Computed values

LN-type zinc tin trioxide; SevenNet-0+D3(BJ) (machine-learned potential); average volume per atom: 11.5 Å^3/atom
Hg5ZnS2Te4 (space group No. 156); PBEsol; average volume per atom: 30.3 Å^3/atom
Ag2Au (space group No. 164); r2SCAN; average volume per atom: 17.4 Å^3/atom
wurtzite GaP (space group P63mc); r2SCAN-L; average volume per atom: 20.3 Å^3/atom [measured: GaP (F-43m): volume = 20.24 Å³/atom (diffraction)]
B2 cobalt monoaluminide (space group No. 221); MACE-MPA-0 (machine-learned potential); average volume per atom: 11.6 Å^3/atom
Ti6TaNb (space group No. 11), periodic 2/2 multilayer; PBEsol; average volume per atom: 16.9 Å^3/atom
KTaO3 (space group Pm-3m); HSE06; average volume per atom: 12.7 Å^3/atom [measured: volume = 12.69 Å³/atom (298 K, diffraction)]
CdSiN2 (space group No. 122); TM; average volume per atom: 11.8 Å^3/atom
BaSrCd2Sb4 (space group No. 129), periodic 2/2 multilayer; HSE06; average volume per atom: 31.0 Å^3/atom
ZrAuGa (space group No. 194); PET-OMAD-S (machine-learned potential); average volume per atom: 17.8 Å^3/atom
Hf2CoNi (space group P21/m); PBEsol; average volume per atom: 15.4 Å^3/atom
ZrSe2 (zirconium(IV) selenide) (space group No. 166); rev-vdW-DF2; average volume per atom: 25.6 Å^3/atom
Pd2AlCu (space group No. 123), periodic 1/1 multilayer; HSE06; average volume per atom: 13.7 Å^3/atom
Pt2Al (space group No. 139); r2SCAN; average volume per atom: 14.6 Å^3/atom
Sc3BiSbTe (space group No. 13), periodic 2/2 multilayer; HSE12; average volume per atom: 25.7 Å^3/atom
Ca2Mg4Se3S3 (space group P2/m), 1 + 1 superlattice; PET-OMat-S+D3(BJ) (machine-learned potential); average volume per atom: 20.2 Å^3/atom
LaAgPb (space group P63mc); PBEsol; average volume per atom: 26.5 Å^3/atom
BaSrAu2Si2 (space group P-6m2), 1 + 1 superlattice; SevenNet-l3i5 (machine-learned potential); average volume per atom: 26.5 Å^3/atom
Ti4IrCu (space group P4/mmm); r2SCAN; average volume per atom: 15.3 Å^3/atom
BiSbNb2O8 (space group No. 8), periodic 1/1 multilayer; HSE06; average volume per atom: 13.9 Å^3/atom
RuB (space group P-6m2); AM05; average volume per atom: 9.8 Å^3/atom
In2SbAs (space group No. 8); r2SCAN; average volume per atom: 31.8 Å^3/atom
Sr4RhAu (space group Pmmn), 2 + 2 superlattice; r2SCAN; average volume per atom: 34.4 Å^3/atom
CVMo (space group No. 156), periodic 1/1 multilayer; PET-MAD-S 1.6 (machine-learned potential); average volume per atom: 11.6 Å^3/atom